Simulation summary

DFT-r2SCAN gives SrCa2GeS4 (Cm, #8) a shear modulus of 28 GPa and a Young's modulus of 71 GPa.

r2SCAN+U predicts that the (100) facet of Ba3Fe2TiO8 (P4/mmm, #123) has a surface energy of 0.98 J/m2.

RPBE gives the (0001) surface of CaY7Si8Te24 (R3) an adsorption energy of CO by RPBE of -0.01 eV.

DFT-r2SCAN gives Y2HfN3 (P63/mmc) a computed band gap of 0.00 eV.

r2SCAN+rVV10 gives NbMoInB2 (Pmmn, #59) an energy of formation of -0.55 eV/atom.

DFT-r2SCAN gives the (11-1) surface of CoOsSiP7 (Pc) (no spin) (remark: may be polar) a surface energy of 1.35 J/m2.

DFT-r2SCAN predicts that the (110) facet of CdIn2Se2S2 (F-43m, #216) (remark: may be polar) has a surface energy of 0.48 J/m2.

DFT-r2SCAN gives SiS2 (C2/c) a bulk modulus of 13 GPa.

r2SCAN+rVV10 gives Pb4TeBr6 (Imm2, #44) a computed least direct gap of 1.99 eV.

DFT-HSE06 gives defect chalcopyrite zinc aluminum telluride a net moment of 0.00 μB/atom.

r2SCAN+U predicts that Ba6Mg2MnHfMo2O18 (Immm) has an overpotential of oxygen evolution of 0.43 V, a free energy of the step from OH to O of 1.66 eV, a free energy of adsorbed OH of 0.90 eV and a distance from 1.6 eV of the free energy of the step from OH to O of 0.06 eV.

r2SCAN+rVV10 gives Cs2RbLi2Te2 (I4/mmm) an energy of formation of -1.04 eV/atom.

r2SCAN+U gives La2WO6 (P2_12_12_1, #19) a volume of 15.4 Å³/atom. When La2WO6 (Pmn21) is measured, the volume is 15.04 Å³/atom (298 K, diffraction).

DFT-r2SCAN predicts that Cs2ZnTiTe4 (Fddd) has a volume of 41.4 Å³/atom.

DFT-r2SCAN predicts that Ca5Ga6O14 (Cmc2_1, #36) has an energy of formation of -2.59 eV/atom.

DFT-r2SCAN gives lithium ditungstate (Li2W2O7) (P2_1/c, #14) (remark: with most of the surface rearranged) a mean surface energy of the equilibrium shape of 0.44 J/m², a share of the equilibrium shape on its main form of face of 25 %, a flatness of the equilibrium shape of 1.07, an elongation of the equilibrium shape of 1.27, a sphericity of the equilibrium shape of 0.88 and a formation energy of a 5 nm particle of -2.306 eV per atom.

DFT-r2SCAN predicts that BeAl4As4Te (Imm2, #44) has a shear modulus of 44 GPa and a Young's modulus of 110 GPa.

DFT-HSE06 gives LuNpO4 (I4_1/amd, #141) an energy of formation of -3.42 eV/atom.

DFT-r2SCAN predicts that the (013) facet of TaPt2 (Pnma, #62) has a work function of 4.60 eV.

r2SCAN+rVV10 gives Na2Ba4C12H7 (P3m1, #156) a density of 3.39 g/cm³, an energy above competing phases of 28 meV/atom, a cohesive energy of 5.09 eV/atom and a states at Fermi level of 0.13 per eV per atom.

DFT-r2SCAN predicts that WSi2N4 (P-6m2, #187) has a volume of 10.6 Å³/atom.

DFT-r2SCAN gives TiNbSnB3 (P-6m2, #187) a net moment of 0.00 μB/atom.

r2SCAN+rVV10, against HSE06's band edges predicts that P on S's site in CsCuZnHfS4 (Ama2) has a defect's acceptor level, above the valence-band top of 1.16 eV, a defect's deepest level, from the nearer band edge of 1.16 eV, a peak energy of the acceptor's emission of 1.92 eV and a defect's classical barrier to capture of 4.47 eV.

DFT-r2SCAN gives W5Mo2Ge2 (I4/mmm, #139) a net moment of 0.00 μB/atom.

DFT-r2SCAN gives Zr3N4 (C2/m) a shear modulus of 115 GPa and a Young's modulus of 287 GPa. Experiment gives Zr3N4 (Pnma) a Young's modulus of 171.5 GPa (film, mean of five paired hardness and modulus readings).

DFT-r2SCAN predicts that the (102) surface of NiPd5 (P4/mmm) has a surface energy of 1.68 J/m2.

r2SCAN+rVV10 gives LaTh2ON3 (R-3m) a shear modulus of 53 GPa and a Young's modulus of 141 GPa.

DFT-r2SCAN predicts that MoPd25Sn6 (Pm-3m) has a shear modulus of 61 GPa and a Young's modulus of 163 GPa.

DFT-r2SCAN gives SrCuSi (P2_1/c, #14) a volume of 22.6 Å³/atom.

r2SCAN+rVV10 predicts that B3AsO6 (Cc, #9) has a shear modulus of 23 GPa and a Young's modulus of 56 GPa.

DFT-r2SCAN gives the (001) facet of Hg3CdIn2O4(BO3)2 (Pbam, #55) a surface energy of 0.56 J/m2.

r2SCAN+rVV10 gives Hf2Co2SnTe (P-4m2) a net moment of 0.00 μB/atom.